{"compound": "C6H16GeI2P2", "space_group": "P-1", "method": "r²SCAN+rVV10", "energy separation between the two highest valence bands [eV]": 0.08}
{"compound": "NaAuUSe3", "space_group": "Cmcm", "method": "r²SCAN+rVV10", "density of states effective mass for electrons [m₀]": 5.9, "effective density of states in the conduction band at room temperature [cm^-3]": 3.6e+20, "gap to the next-higher conduction band in the same spin channel [eV]": 0.03, "effective mass of holes [m₀]": 2.3, "hole density-of-states effective mass [m₀]": 2.8, "effective valence band density of states (300 K) [cm^-3]": 1.1e+20}
{"compound": "LaIrSi", "space_group": "P4/nmm", "lab value": "LaIrSi (P213): band gap 0 eV (a metal, no gap)", "method": "DFT-r2SCAN", "calculated minimum direct energy gap [eV]": 0.44, "calculated electronic band gap E_g with SOC included [eV]": 0.21}
{"compound": "ZrNi3Zn2", "space_group": "P-3m1", "method": "DFT-r2SCAN", "Zr 4d electron count per atom (filled states)": 3.5, "E_F-referenced center of mass of the occupied Zr 4d partial DOS [eV]": -2.82, "Ni 3d electron count per atom (filled states)": 8.9, "E_F-referenced center of mass of the occupied Ni 3d partial DOS [eV]": -2.02, "Zn 3d electron count per atom (filled states)": 10, "E_F-referenced center of mass of the occupied Zn 3d partial DOS [eV]": -7.30}
{"compound": "Ba2CaO2Cl2", "space_group": "I4/mmm", "method": "DFT-r2SCAN", "electron effective mass m* [m₀]": 0.54}
{"compound": "Li3YBr4Cl2", "space_group": "C2", "method": "r²SCAN with spin–orbit coupling", "SOC-corrected r2SCAN band gap [eV]": 4.53}
{"compound": "SrSnO3", "space_group": "Cmcm", "method": "DFT-r2SCAN", "B_0 [GPa]": 143}
{"compound": "Y2Pd4ZnSn3", "space_group": "P-4m2", "method": "DFT-r2SCAN", "mean Bader effective charge Q_B of Y [e]": 1.77, "mean Bader effective charge Q_B of Pd [e]": -0.97, "mean Bader effective charge Q_B of Zn [e]": 0.14, "mean Bader effective charge Q_B of Sn [e]": 0.07}
{"compound": "NpNb2O8", "space_group": "C2/m", "method": "DFT-HSE06", "max abs(m) in Np atomic spheres [μ_B]": 0.83}
{"compound": "CoPa2ZrS5", "space_group": "Cmc21", "method": "DFT-r2SCAN", "size of the spin moment per protactinium atom with spin-orbit interaction included [μ_B]": 0.54}
{"compound": "LaAg12", "space_group": "I4/mmm", "method": "DFT-r2SCAN", "real part of the dielectric function at 633 nm": -16, "ε″(633 nm)": 11}
{"compound": "ordered Hg0.5Zn0.5Te", "space_group": "P-4m2", "method": "r²SCAN+rVV10", "electron mass m* in the basal (ab) plane [m₀]": 0.051, "electron effective mass along c [m₀]": 0.071}
{"compound": "A15 Nb3Ga", "method": "DFT-r2SCAN", "colour parameter L*": 81, "CIELAB red-green coordinate a*": 1, "color parameter b*": 5, "colour coordinate C* (CIELAB)": 5}
{"compound": "Rb3VTe3Se", "space_group": "R3m", "method": "r²SCAN+rVV10", "formation energy [eV atom⁻¹]": -0.97}
{"compound": "Sc2MgRh4Zn", "space_group": "R-3m", "method": "DFT-r2SCAN", "remark": "metallic, and in good metals electrons carry most of the heat", "K/μ": 2.29, "longitudinal sound velocity v_L [km s⁻¹]": 5.47, "transverse elastic wave velocity v_t [km s⁻¹]": 2.87, "average elastic wave velocity v_m [km s⁻¹]": 3.21, "Debye temperature [K]": 386, "κ_min [W m⁻¹ K⁻¹]": 1.0}
{"compound": "ErCr2Si2", "space_group": "I4/mmm", "method": "DFT-r2SCAN", "optical absorption per unit volume of a small spherical particle in water between 400 and 700 nm [μm²/μm³]": 12, "optical absorption per unit volume of a small spherical particle in water between 700 and 1350 nm [μm²/μm³]": 4.9}
{"compound": "Ca3PdAs2", "space_group": "Pnma", "method": "DFT-r2SCAN", "electron effective mass m* [m₀]": 0.81}
{"compound": "Ho3Cu4Sn4", "space_group": "C2/m", "method": "DFT-r2SCAN", "DOS(E_F) [per eV per atom]": 0.20}
{"compound": "Sr5Pb3ZnO12", "space_group": "P-62m", "method": "DFT-r2SCAN", "mean Sr Bader volume [Å3]": 16.4, "mean Pb Bader volume [Å3]": 14.6, "mean Zn Bader volume [Å3]": 14.0, "mean O Bader volume [Å3]": 14.9}
{"compound": "MgZn2Rh3O8", "space_group": "R-3m", "method": "DFT-r2SCAN", "unscreened plasma frequency [eV]": 0.61, "r.m.s. Fermi speed [×10⁵ m/s]": 1.18, "ρ_0 × λ [×10⁻¹⁶ Ω m²]": 166, "ħω_p,min [eV]": 0.10, "highest plasma frequency ω_p in any direction [eV]": 0.75, "figure of merit ρλ along the optimal transport axis [×10⁻¹⁶ Ω m²]": 112}
{"compound": "In2Ta2NbSe6", "space_group": "R32", "method": "DFT-r2SCAN", "interband part of Im ε(ω) at a photon energy of 0.5 eV": 2.4, "interband part of Im ε(ω) at a photon energy of 0.75 eV": 0.93, "interband part of Im ε(ω) at a photon energy of 1 eV": 4.0, "interband part of Im ε(ω) at a photon energy of 1.25 eV": 4.4, "interband part of Im ε(ω) at a photon energy of 1.5 eV": 9.6, "interband part of Im ε(ω) at a photon energy of 2 eV": 6.0}
{"compound": "CaZn2In2", "space_group": "I4/mmm", "method": "DFT-r2SCAN", "Ca-3d N(E_F) per eV per Ca atom": 0.39, "Zn-3d N(E_F) per eV per Zn atom": 0.008, "In-5s N(E_F) per eV per In atom": 0.056, "In-5p N(E_F) per eV per In atom": 0.40}
{"compound": "K3NaNp2Se6", "space_group": "C2/m", "method": "DFT-HSE06", "calculated E_gap [eV]": 2.33}
{"compound": "Ca2Ir2Ge", "space_group": "C2/c", "method": "DFT-r2SCAN", "optical absorption per unit volume of a small spherical particle in water between 400 and 700 nm [μm²/μm³]": 13, "optical absorption per unit volume of a small spherical particle in water between 700 and 1350 nm [μm²/μm³]": 6.2}